Simulation summary

Task: estimate the r²SCAN+rVV10 with independent particles and G0W0's gap result for orthorhombic germanium(II) sulfide (on the r2SCAN+rVV10 structure).
Answer: optical permittivity ε_opt 10.1
Experimentally, it has an electronic permittivity of 14.8 (along c).